Calculated properties

Crystal	Symmetry	Case	Functional	Remark	Maximum zone-center phonon frequency (no LO-TO splitting) [cm-1]	observed
CdMnS2	P3m1, trigonal	-	PBE	not the ground state; without LO-TO splitting	291	-
Ge2PBr	-	two-dimensional crystal, under an in-plane biaxial strain of -2%	LDA	without LO-TO splitting	382	-
Cu	Fd-3m	-	PBEsol	without LO-TO splitting	412	-
BaTiO3	Amm2, orthorhombic	-	PBEsol	without LO-TO splitting	520	highest zone-centre phonon 532 cm⁻¹ (Raman scattering)